Calculated properties

As measured, FeAs2 (Pnnm) has a = 5.291, b = 5.987, c = 2.88 Å (powder XRD, on the paper's own axes). As measured, unstrained FeAs2 (orthorhombic, Pnnm) has a density of 7.477 g/cm³ (300 K). Calculations on FeAs2 (iron diarsenide) (space group #58) (+3% uniaxial strain along [100]) with PBEsol yield a cell parameter a of 5.409 Å, a unit-cell edge length b of 5.880 Å, a c of 2.815 Å, a density of 7.629 g/cc, an average nearest-neighbour interatomic distance of 2.336 Å and a shortest bond length from As to its first coordination sphere of 2.336 Å. In experiments on unstrained GeHf2 (I4/mcm), a = 6.595 Å (polycrystal, powder X-ray diffraction). Calculations on GeHf2 (space group #140) (-1.2% biaxial strain in the (001) plane) with PBEsol yield a cell parameter a of 6.477 Å, a c of 5.280 Å, a density of 12.88 g/cc, an average nearest-neighbour interatomic distance of 2.734 Å, a shortest bond length from Ge to its first coordination sphere of 2.640 Å and a longest Ge bond length in the first coordination shell of 2.781 Å. When Ni2SnTi (Fm-3m) is measured, a = 6.09 Å (L2_1) and the density is 8.35 g/cm³ (AlCu2Mn type, powder, X-ray density). Calculations on full-Heusler Ni2SnTi with PBEsol yield a cell parameter a of 6.038 Å, a density of 8.567 g/cc and an average nearest-neighbour interatomic distance of 2.615 Å. Calculations on B2NAs (space group P-4m2) (+3% uniaxial strain along [110]) with r²SCAN yield a cell parameter a of 3.028 Å, a c of 4.258 Å, a density of 4.703 g/cc, an average nearest-neighbour interatomic distance of 1.797 Å, a shortest bond length from As to its first coordination sphere of 1.983 Å and a longest As bond length in the first coordination shell of 1.983 Å. In experiments on NaF (Fm-3m), a = 4.62 Å (cubic) and the density is 2.79 g/cm³ (293 K). Calculations on villiaumite (sodium fluoride) with PBEsol yield a cell parameter a of 4.632 Å, a density of 2.805 g/cc, an average nearest-neighbour interatomic distance of 2.316 Å, a shortest bond length from Na to its first coordination sphere of 2.316 Å and a longest Na bond length in the first coordination shell of 2.316 Å. With PBEsol, we obtain for GaAl2P2Sb (space group P3m1) (+3% uniaxial strain along [0001]) a cell parameter a of 3.993 Å, a c of 10.16 Å, a density of 3.639 g/cc, an average nearest-neighbour interatomic distance of 2.433 Å, a shortest bond length from P to its first coordination sphere of 2.386 Å and a longest P bond length in the first coordination shell of 2.431 Å. When NbP (tetragonal, I41md) at ambient pressure is measured, the density is 6.5 g/cm³ (298 K). When NbP (β, I41md) at ambient pressure is measured, a = 3.34, c = 11.408 Å. With PBEsol, we obtain for NbP (niobium phosphide) (space group #109) (at 3 GPa) a cell parameter a of 3.308 Å, a c of 11.19 Å, a density of 6.719 g/cc, an average nearest-neighbour interatomic distance of 2.505 Å, a shortest bond length from P to its first coordination sphere of 2.505 Å and a longest P bond length in the first coordination shell of 2.512 Å. In experiments on unstrained Li2CN2 (I4/mmm), a = 3.687, c = 8.668 Å (X-ray diffraction). In experiments on unstrained Li2CN2 (tetragonal, I4/mmm), the density is 1.51 g/cm³. Calculations on Li2CN2 (space group I4/mmm) (-1% uniaxial strain along [001]) with PBEsol yield a cell parameter a of 3.675 Å, a c of 8.607 Å, a density of 1.540 g/cc, an average nearest-neighbour interatomic distance of 1.562 Å, a shortest bond length from Li to its first coordination sphere of 2.054 Å and a longest Li bond length in the first coordination shell of 2.054 Å.